DFT results

orthorhombic Pd4NiAuSn2 [No. 47] was studied in LDA, where its calculated energy band gap equals 0.00 eV.
Within GLLB-SC, ZnAl2O4 spinel (remark: doubtful) is found to have a hole effective mass mh* harmonically averaged over directions of 1.055 m0.
Within vdW-DF, monoclinic KH2PO3S [No. 8] ((001) plane strained biaxially by +3%) is found to have an E_strain of 4.657 meV/atom and an average in-plane stress (tensile positive) of 1.573 GPa.
Within optB88-vdW, CrB-type MnB ((010) plane strained biaxially by +1.6%) is found to have a magnetic moment per atom of 0.84 μB per atom. Measurements on unstrained MnB (Cmcm) find a saturation moment per atom of 0.77 μB (10 K, vibrating-sample magnetometry).
Mn5Au3 [P4/mmm] was studied in LDA (remark: not the ground state), where its magnetic moment per atom equals 2.10 μB per atom.
trigonal CsRbZnFeH6 [No. 156] was studied in PBEsol (remark: doubtful), where its hole effective mass mh* harmonically averaged over directions equals 7.342 m0.
rhombohedral Mg3Y4Sn [No. 166] was studied in r2SCAN, where its lattice parameter a equals 5.336 Å, its c-axis length equals 26.16 Å, its crystallographic density Dx equals 4.227 g cm⁻³, its average distance from each atom to its closest neighbor equals 3.218 Å, its distance from tin to the closest atom in its first coordination shell equals 3.236 Å and its maximum first-shell bond length around tin equals 3.262 Å.
Within r2SCAN, monoclinic Mg3Al2P4 [No. 15] (at p = 6 GPa) is found to have a calculated lowest direct bandgap of 1.760 eV.
Within r2SCAN, orthorhombic LiCoN [No. 31] ((010) plane strained biaxially by +4.5%) is found to have a lattice parameter a of 2.900 Å, a lattice constant b of 4.598 Å, a c-axis length of 4.420 Å, a crystallographic density Dx of 4.500 g cm⁻³, an average distance from each atom to its closest neighbor of 1.895 Å and a distance from lithium to the closest atom in its first coordination shell of 2.023 Å.
wurtzite CdTe ((10-10) plane strained biaxially by -0.8%) was studied in GLLB-SC, where its electron band mass equals 0.09 m0. In experiments on unstrained CdTe (F-43m), the electron mass is 0.11 m_e (298 K).
tetragonal NaHg2GaO4 [No. 121] was studied in LDA, where its atomic volume equals 14.8 Å³ per atom.
Within r2SCAN, monoclinic Ca4Mg2As2BiSb [No. 8] (under uniaxial strain of +0.5% in the [001] direction) is found to have a maximum first-shell bond length around bismuth of 3.306 Å.
Within MACE-MPA-0 (machine-learned potential), orthorhombic VRuPdSi3 [No. 25] is found to have a G_Hill of 26.32 GPa, a VRH-averaged elastic modulus E of 74.66 GPa, a Poisson's ratio from the Hill-averaged bulk and shear moduli of 0.418, a longitudinal sound speed in the polycrystalline material of 5.608 km/s, an aggregate shear-wave velocity VS of 2.103 km/s and a Debye temperature from elastic constants of 282.3 K.
Within MS0, V2Re7 [P-3m1] (-0.8% biaxial strain in the (0001) plane) is found to have a DOS near EF (about ±0.2 eV) of 0.768 states/eV per atom.
tetragonal LaAg2GeSb [No. 129] was studied in MACE-MPA-0 (machine-learned potential), where its atomic volume equals 23.6 Å³ per atom.
orthorhombic SrCaIrPtSn4 [No. 38] ((001) plane strained biaxially by -0.5%) was studied in PBEsol, where its atomic volume equals 22.9 Å³ per atom.
Within MACE-MPA-0 (machine-learned potential), rhombohedral Sc3AlSe3S3 [No. 146] is found to have a compression modulus of 72 GPa.
Within HSE06, monoclinic KLiCdS2 [No. 12] is found to have a d_avg (S site to first-shell neighbours) of 2.515 Å.
cubic TaMn4Au [No. 216] was studied in HSE06 (remark: doubtful), where its compression modulus equals 94 GPa.
tetragonal Hf2ZrSiO8 [No. 111] was studied in LAK, where its electron band mass equals 2.37 m0.
full-Heusler TiFe2Si was studied in LDA, where its G_Hill equals 161.4 GPa, its VRH-averaged elastic modulus E equals 402.8 GPa, its C11 equals 501.1 GPa, its C12 equals 149.4 GPa and its C44 equals 152.4 GPa.
Within r2SCANh, cubic LiNbRuGe [No. 216] (constrained to the LiNbRuSi lattice) is found to have a calculated lowest direct bandgap of 2.042 eV.
Within AM05, HgMoO4 [P2/c] is found to have an electron band mass of 0.92 m0.
Within vdW-DF2, tetragonal Ti2Ir [No. 140] (remark: doubtful: it includes the strain energy of another functional's geometry) is found to have a formation enthalpy of -0.56 eV per atom.